formula; symmetry; case; theory; volume [Å³ per atom]; experiment
Cu₂Mg₃O₂(AsO₄)₂; P-1; -; r2SCAN+U; 12.2; -
chalcopyrite CdGeP₂; I-42d; -; HSEsol; 21.9; volume = 22.15 Å³/atom (diffraction)
pyrite-type MgTe₂; Pa-3; -; r2SCAN+rVV10; 29.2; volume = 28.89 Å³/atom (diffraction)
ZrMo₂B₂; P4/mbm; -; DFT-r2SCAN; 12.4; -
kesterite-type Cu₂ZnSnSe₄; -; -; r2SCAN+rVV10; 22.8; Cu2ZnSnSe4 (I-42m): volume = 22.93 Å³/atom (diffraction)
Ti₄Fe; I4/m; -; DFT-r2SCAN; 15.5; -
HfOs; Pm-3m; -; DFT-r2SCAN; 17.1; volume = 16.99 Å³/atom (diffraction)
Sc₂TeO₆; P321; -; DFT-HSE06; 11.8; -
ThRh₅As₂; Immm; -; DFT-r2SCAN; 16.5; -
Bi₂Te; P-3m1; -; r2SCAN+rVV10; 35.0; -
Re17Fe12; I-43m; -; DFT-r2SCAN; 13.4; -
Li₂CoSiO₄; Pna2₁; -; r2SCAN+U; 10.3; -
ordered Bi₂Te₂.₅S₀.₅; R-3m; -; r2SCAN+rVV10; 33.4; -
Y₄Te₇; P-42m; -; DFT-r2SCAN; 30.4; -
ordered Hg₀.₂₅Cd₀.₇₅Te; P-43m; -; r2SCAN+rVV10; 34.6; -
Mo2O4(P2O7); Pnma; -; r2SCAN+U; 14.2; volume = 13.79 Å³/atom (diffraction)
RbZn4P3; P4/mmm; -; r2SCAN+rVV10; 20.2; volume = 20.74 Å³/atom (200 K, diffraction)
ZnPo; F-43m; -; DFT-r2SCAN; 31.6; volume = 31.39 Å³/atom (diffraction)
IrAu₇; Fm-3m; -; DFT-r2SCAN; 17.0; -
MnZn₈; I4/mmm; -; DFT-r2SCAN; 14.1; -
Mn₂Pt₅Ge; Pbam; -; r2SCAN+rVV10; 14.8; -
AlCrW₂O₈; Cm; -; r2SCAN+U; 10.4; -
ZrRh2Cu; P4/mmm; -; DFT-r2SCAN; 14.8; -
AgCuHgSnS₄; I-4; -; DFT-HSE06; 23.1; -
LaPdP; P6₃/mmc; -; DFT-r2SCAN; 21.1; -
FeNi5P; P4/mmm; -; DFT-r2SCAN; 11.2; -
Ga2Si3O8; P-1; no spin; r2SCANh; 14.2; -
Bi₃AlS₆; Cmc2₁; -; r2SCAN+rVV10; 24.4; -
NiPdTe; P4/nmm; -; DFT-r2SCAN; 16.9; -
TaAl₅; P4/nmm; -; vdW-DF-cx; 16.0; -
PdSbTe; P2₁3; -; rev-vdW-DF2; 24.0; volume = 23.27 Å³/atom (diffraction)
Li2Cu7Ga3; I4/mmm; -; DFT-r2SCAN; 12.2; -